{"compound": "Nb", "space_group": "Im-3m, #229", "experiment": "a = 3.3 Å (body-centred cubic, 300 K, X-ray diffraction), density 8.57 g/cm³ (at STP)", "method": "DFT (PBEsol)", "a [Å]": 3.271, "density [g/cc]": 8.820, "mean nearest-neighbour (NN) spacing [Å]": 2.832}
{"compound": "HgMnSSe", "space_group": "Cm, #8", "system": "+1.5% (001) biaxial strain", "method": "DFT (PBEsol)", "a [Å]": 7.095, "unit cell dimension b [Å]": 4.192, "length of lattice vector c [Å]": 6.655, "density [g/cc]": 6.151, "mean nearest-neighbour (NN) spacing [Å]": 2.431, "smallest first-neighbour distance of manganese [Å]": 2.341}
{"compound": "In2SeS", "space_group": "P-6m2", "system": "P-6m2 order with 33% unlike pairs", "method": "PBE+D3(BJ)", "a [Å]": 3.960, "length of lattice vector c [Å]": 16.36, "density [g/cc]": 5.094, "mean nearest-neighbour (NN) spacing [Å]": 2.598}
{"compound": "Ca2P2Pb", "space_group": "P-4m2, #115", "method": "DFT (PBE)", "a [Å]": 4.122, "length of lattice vector c [Å]": 7.914, "density [g/cc]": 4.313, "mean nearest-neighbour (NN) spacing [Å]": 2.958}
{"compound": "Ni6GeSi", "space_group": "P4/mmm", "system": "+1% uniaxial strain along [001]", "method": "DFT (PBE)", "a [Å]": 3.531, "length of lattice vector c [Å]": 7.157, "density [g/cc]": 8.427, "mean nearest-neighbour (NN) spacing [Å]": 2.482, "smallest first-neighbour distance of silicon [Å]": 2.477, "d_max from Si to its first coordination shell [Å]": 2.497}
{"compound": "Heusler Co2FeIn", "system": "[111] axis strained uniaxially by +1%", "experiment": "unstrained Co2FeIn (Fm-3m): a = 5.716 Å (diffraction)", "method": "DFT (PBEsol)", "a [Å]": 5.891, "density [g/cc]": 9.373, "mean nearest-neighbour (NN) spacing [Å]": 2.542, "smallest first-neighbour distance of indium [Å]": 2.547, "d_max from In to its first coordination shell [Å]": 2.562, "mean transverse normal strain [%]": -0.278}
{"compound": "Zr3Ta5C8", "space_group": "R-3m", "system": "-0.8% uniaxial strain along [0001]", "method": "DFT (PBEsol)", "a [Å]": 3.200, "length of lattice vector c [Å]": 62.31, "density [g/cc]": 11.49, "mean nearest-neighbour (NN) spacing [Å]": 2.242, "smallest first-neighbour distance of tantalum [Å]": 2.227, "d_max from Ta to its first coordination shell [Å]": 2.233}
{"compound": "Ba2CuO2Te", "space_group": "P4/mmm", "system": "+0.5% uniaxial strain along [001]", "method": "DFT (PBE)", "a [Å]": 4.146, "length of lattice vector c [Å]": 8.031, "density [g/cc]": 5.989, "mean nearest-neighbour (NN) spacing [Å]": 2.565, "smallest first-neighbour distance of barium [Å]": 2.754, "d_max from Ba to its first coordination shell [Å]": 2.754}
{"compound": "thortveitite-type O7V2Zn2", "system": "P = 3 GPa", "method": "DFT (PBE)", "a [Å]": 6.561, "unit cell dimension b [Å]": 8.509, "length of lattice vector c [Å]": 5.007, "density [g/cc]": 4.235, "mean nearest-neighbour (NN) spacing [Å]": 1.774}
{"compound": "ZrTa6C7", "space_group": "R-3m", "system": "+1.5% biaxial strain in the (0001) plane", "method": "DFT (PBEsol)", "a [Å]": 3.207, "length of lattice vector c [Å]": 53.65, "density [g/cc]": 13.15, "mean nearest-neighbour (NN) spacing [Å]": 2.241, "smallest first-neighbour distance of carbon [Å]": 2.233, "d_max from C to its first coordination shell [Å]": 2.314}
{"compound": "InSSbTe2", "system": "2D sheet", "method": "DFT (PBE)", "a [Å]": 4.196, "mean nearest-neighbour (NN) spacing [Å]": 2.865, "z_max − z_min of the atomic positions [Å]": 6.827}
{"compound": "ordered Hf0.75Ti0.25O2", "space_group": "I-42m, #121", "system": "P = 12 GPa", "method": "DFT (PBEsol)", "a [Å]": 4.926, "length of lattice vector c [Å]": 10.09, "density [g/cc]": 9.644, "mean nearest-neighbour (NN) spacing [Å]": 1.958, "smallest first-neighbour distance of oxygen [Å]": 1.845, "d_max from O to its first coordination shell [Å]": 2.132}